Simulation summary

[DFT (PBEsol)] Cd5SeTe4 (I-4), +1.5% uniaxial strain along [110]: unit cell dimension c = 6.336 Å, density = 5.845 g/cm3, nearest-neighbor distance averaged over all atoms = 2.723 Å, shortest bond length from Te to its first coordination sphere = 2.795 Å, longest Te–neighbour distance in the first coordination sphere = 2.809 Å, average strain perpendicular to the loading direction = -0.558 %
[DFT (PBEsol)] ZrMoCN (P-3m1, #164), +3% biaxial strain in the (0001) plane, other dimensions held: density of states within about 0.2 eV of the Fermi energy = 0.627 states/eV per atom, energy difference ΔE with respect to the unstrained lattice = 32.92 meV per atom, average in-plane normal stress (+ tensile, − compressive) = 14.65 GPa
[MACE-MPA-0+D3(BJ) (machine-learned potential)] HfZrO4 (P-4m2), +1.2% biaxial strain in the (001) plane: minimum optical phonon frequency ω_min at the Γ point (imaginary modes negative) = 25.87 cm^-1
[B3LYP] lanthanum scandate (LaScO3) (P3m1, #156): calculated electronic band gap = 5.49 eV; vs experiment: LaScO3 (Pnma): band gap = 6.0 eV (onset of optical conductivity)
[DFT (PBE)] wurtzite Si0.5Ge0.5 (P6_3mc, #186): volume = 21.9 Å^3/atom
[DFT (PBEsol)] Cs6CuAgO2 (P-6m2), -0.5% biaxial strain in the (0001) plane (remark: doubtful): hole conductivity effective mass (directional harmonic mean) = 1.315 m0
[DFT (PBEsol)] LiCuHgI4 (P222, #16): enthalpy of formation = -0.85 eV/atom
[DFT-LDA] In2AlAsSb2 (Imm2, #44), +2.4% biaxial strain in the (100) plane: energy difference ΔE with respect to the unstrained lattice = 9.761 meV per atom, average in-plane normal stress (+ tensile, − compressive) = 2.359 GPa
[DFT (PBE)] KBiSn2O6 (Pmm2, #25): calculated electronic band gap = 0.96 eV
[DFT (PBE)] Zr6AgGa2 (P-62m, #189): volume = 21.1 Å^3/atom
[DFT (PBE)] Cs2FCl (R-3m, #166), -1.2% biaxial strain in the (0001) plane: calculated electronic band gap = 5.01 eV
[DFT (PBEsol)] In (Fm-3m): volume = 25.6 Å^3/atom; vs experiment: In (I4/mmm): volume = 26.02 Å³/atom (diffraction)
[DFT (PBE)] Pt4Pd (R-3m, #166), -0.8% biaxial strain in the (0001) plane: unit-cell parameter a = 2.774 Å, unit cell dimension c = 34.69 Å, density = 19.10 g/cm3, nearest-neighbor distance averaged over all atoms = 2.774 Å, shortest bond length from Pd to its first coordination sphere = 2.774 Å, longest Pd–neighbour distance in the first coordination sphere = 2.796 Å
[DFT (PBE)] HfSnSe4, sheet, +2% uniaxial strain along a shortest lattice vector, other dimensions held (remark: doubtful): energy difference ΔE with respect to the unstrained lattice = 3.172 meV per atom
[MACE-MPA-0 (machine-learned potential)] Sr2CaTi2O7 (I4mm, #107), +1.5% shear strain between [001] and [110] (remark: doubtful: the cells may differ in a second way, such as a distortion that only some of them made, so their differences needn't come from the stated change): energy difference ΔE with respect to the unstrained lattice = -0.038 meV per atom, shearing stress (τ) = 0.754 GPa
[PET-OMat-S (machine-learned potential)] orthorhombic magnesium germanium nitride (Pna2_1, #33), +2% biaxial strain in the (001) plane: energy difference ΔE with respect to the unstrained lattice = 9.120 meV per atom, average in-plane normal stress (+ tensile, − compressive) = 5.855 GPa